DFT results

With PBEsol, we obtain for tetragonal ZrO2 a calculated band gap of 4.03 eV. Measurements on it find a band gap of 5.8 eV (tetragonal).

Calculations on the (110) face of delta′-Ti2N (7.3 Å slab) with LDA yield a calculated band gap of 0.00 eV.

Calculations on the (101) surface of Re2B [I4/mcm] (5.2 Å film) with LDA yield a calculated band gap of 0.00 eV. In the lab, bulk Re2B (hexagonal) shows a band gap of 0 eV (a metal, no gap).

Calculations on the (100) surface of chalcostibite CuSbS2 [Pnma] (12.0 Å film) with HSE06 yield a calculated band gap of 0.94 eV. In experiments on CuSbS2 (Pnma), the band gap is 1.5 eV (direct, p-type).

With r²SCAN, we obtain for the (110) face of Al5 Ni2 Pt1 Ru2 [No. 123] (8.5 Å slab) a calculated band gap of 0.00 eV.

Calculations on As1 Ba1 F1 Zn1 [No. 129] with HSE06 yield a calculated band gap of 1.07 eV.

With HSE06, we obtain for As1 Cl1 Ge3 S2 Sn1 [No. 6] a calculated band gap of 0.84 eV.

With PBEsol, we obtain for Bi2 Mg1 O6 [No. 136] a calculated band gap of 0.00 eV. Experiment gives it an optical gap of 1.61 eV (diffuse reflectance).

Calculations on wurtzite InAs with PBE0+D3(BJ) yield a calculated band gap of 1.11 eV. In the lab, InAs (wurtzite, P63mc) shows a band gap of 0.44 eV (nanostructure, 300 K, polarized photocurrent spectroscopy).

With r²SCAN, we obtain for the (11-20) face of C1 Hf1 N1 Zr1 [No. 160] (8.1 Å slab) a calculated band gap of 0.00 eV.

With PBE0@PBE, we obtain for the (11-20) face of ordered Ge0.25Si0.75 [No. 160] (film thickness: 3.9 Å, termination: H) a calculated band gap of 3.53 eV.

Calculations on the (010) face of Ge1 Ir1 [No. 62] (3.6 Å slab) with WC yield a calculated band gap of 0.00 eV. Experimentally, bulk Ge1 Ir1 (Pnma) has a band gap of 0 eV (a metal, no gap).

With revPBE, we obtain for the (110) face of B2 NiAl (12.3 Å slab) a calculated band gap of 0.00 eV. In experiments on bulk NiAl (CsCl structure, Pm-3m), the band gap is 0 eV (metallic, no gap).

With B3LYP, we obtain for Ag4Br3Cl [Pm-3m] a calculated band gap of 2.34 eV.

Calculations on the (001) face of anticotunnite Na2S (16.6 Å slab) with HSE06@PBE yield a calculated band gap of 2.90 eV.

Calculations on N1 Ta2 [No. 162] with LDA (VWN) yield a calculated band gap of 0.00 eV. Experimentally, N1 Ta2 (phase not stated) has a band gap of 0 eV (metallic, no gap).

With PW91, we obtain for CaBe2Ge2 [P4/nmm] a calculated band gap of 0.00 eV.

With HSEsol, we obtain for the (11-20) face of As1 Be1 Na1 [No. 194] (3.8 Å slab) a calculated band gap of 2.29 eV.

Calculations on Be2 Cd1 Hg1 S4 [No. 156] with HSE06@PBE yield a calculated band gap of 1.80 eV.

With LDA, we obtain for cubic SrTiO3 [No. 221] a calculated band gap of 1.80 eV. In the lab, it shows a band gap of 3.2 eV (cubic perovskite).

With PBE, we obtain for the (001) face of Co1 Fe2 Rh1 [No. 63] (4.1 Å slab) a calculated band gap of 0.00 eV.

Calculations on a sheet of Bi4Sb2Te9 [C2/m] (1 layer) with PBE+D3(BJ) yield a calculated band gap of 0.85 eV.

Calculations on a two-dimensional (2D) nanosheet of 2H-GaS (number of layers: 3) with HSE06@PBE yield a calculated band gap of 2.60 eV. When GaS (beta-GaS, hexagonal layered, P63/mmc) is measured, the band gap is 2.44 eV (few layers, 10.3 nm, spectroscopic imaging ellipsometry).

Calculations on a two-dimensional (2D) nanosheet of O2 Pb1 Sn1 [No. 129] (number of layers: 4) with PBE+D3 yield a calculated band gap of 0.77 eV.